DFT results

- Ga₂BiSbO₈ (Cmmm): SevenNet-0 (machine-learned potential) (remark: without LO-TO splitting) highest zone-center phonon 682 cm⁻¹
- CsLiMnTe₂ (I4̄m2), +1.6% biaxial strain in the (001) plane, other dimensions held: PBEsol (remark: not the ground state) largest spin moment on one atom 4.361 μB, energy relative to the unstrained cell 2.604 meV/atom, mean in-plane stress, positive in tension 0.812 GPa
- Y2SbO2 (I4/mmm): PBEsol formation energy -2.79 eV per atom
- Ga3Al3As2Sb4 (P3m1): LDA volume 26.4 Å³ per atom
- BaBi₂Te₄ (R3̄m): vdW-DF3-opt1 hole mass (harmonic mean over directions) 0.224 m_e
- Ti₂Te (P6₃/mmc): PET-OMAD-S (machine-learned potential) volume 19.5 Å³ per atom
- In3GaGe4O14 (R-3m): r2SCAN+D3(BJ) hole mass (harmonic mean over directions) 2.300 m_e, highest zone-centre vibration of the computed cell 849.3 cm⁻¹
- BaCaBeSb₂ (Cmc2₁), at 2 GPa: PBEsol (remark: without LO-TO splitting) highest zone-center phonon 383 cm⁻¹
- AgCuIn (I4mm), -4.5% biaxial strain in the (100) plane: PBEsol lowest optical phonon at the zone centre (negative if imaginary) 107.2 cm⁻¹
- MgScIrGe (F-43m): PBEsol bulk modulus 135 GPa
- Ga₂AlP₂As (Imm2): PBEsol longitudinal speed of sound in a polycrystal 6.000 km/s, transverse speed of sound in a polycrystal 3.450 km/s, elastic Debye temperature 413.4 K
- MgCd₄O₅ (I4̄), -2.25% uniaxial strain along [001]: PBEsol0+SOC calculated smallest direct gap 2.234 eV, energy relative to the unstrained cell 0.698 meV/atom, uniaxial stress, positive in tension -0.629 GPa
- alpha-Li₂O, +4.5% shear strain between [001] and [110]: r2SCAN (remark: without LO-TO splitting) highest zone-center phonon 553 cm⁻¹; vs experimental value: unstrained Li2O (antifluorite, Fm-3m): highest zone-centre phonon 520 cm⁻¹ (powder, Raman spectroscopy)
- RaPbWO6 (P312): PET-MAD-S 1.6 (machine-learned potential) volume 16.9 Å³ per atom
- Cd2SeS (P3m1), 1 + 1 superlattice: r2SCAN (remark: doubtful: two programs disagree under PBEsol) lattice thermal conductivity across the c axis at 300 K 9.063 W/(m K)
- CdPtNiPb (F4̄3m): r2SCAN (remark: without LO-TO splitting) highest zone-center phonon 131 cm⁻¹
- Sb6O8S (R-3): HSE06 calculated band gap 2.70 eV
- TaTi3Si4 (Pm): PBEsol (remark: without LO-TO splitting) highest zone-center phonon 467 cm⁻¹
- MoRu₂Ni (P6̄m2): HSE06 elastic Debye temperature 450.0 K
- MgCd₃O₄ (Cmmm): LDA volume 11.8 Å³ per atom
- MnGa₂Al₆ (P6̄2m): PBEsol volume 15.4 Å³ per atom
- InZn₄Al₂ (C2/m): r2SCAN lowest optical phonon at the zone centre (negative if imaginary) 41.58 cm⁻¹
- LaCd2SnGe (I4mm), on the lattice of LaAg2SnGe: r2SCAN density of states within about 0.2 eV of the Fermi level 0.399 states/eV per atom, Drude plasma energy (mean over directions) 5.116 eV, Drude plasma energy (in the basal plane) 3.991 eV, Drude plasma energy (along c) 6.831 eV, resistivity times mean free path, ρλ (mean over directions) 14.89 10⁻¹⁶ Ω m², resistivity times mean free path, ρλ (in the basal plane) 23.75 10⁻¹⁶ Ω m²
- Li₂MgSnSe₂Te₂ (C2): PBEsol formation energy -0.76 eV per atom
- C₂SiGe₃ (Cm): r2SCAN volume 14.6 Å³ per atom
- AgPS (Pnma), at 1.5 GPa: LDA density of states within about 0.4 eV of the Fermi level 0.077 states/eV per atom
- Ir₄Ga₃Ge (P4/mmm): PBEsol density 15.65 g/cm³, mean distance to the nearest neighbour 2.619 Å, lattice constant a 3.066 Å, lattice constant c 11.86 Å, mean distance from the Ir site to its first shell of neighbours 2.736 Å
- V₃Se₂ (I4/mmm): r2SCAN+D3(BJ) formation energy -0.61 eV per atom
- RaAu2Br6 (Immm): PET-MAD-S 1.6 (machine-learned potential) lowest optical phonon at the zone centre (negative if imaginary) 23.39 cm⁻¹
- KCuO (I4/mmm), -1.5% biaxial strain in the (001) plane: r2SCAN energy relative to the unstrained cell 2.415 meV/atom, mean in-plane stress, positive in tension -1.357 GPa
- CdSn₂As₂ (R3̄m): HSE06 density of states within about 0.2 eV of the Fermi level 0.248 states/eV per atom
- Ti₃GaB₄ (Pmmm): HSE06 calculated band gap 0.00 eV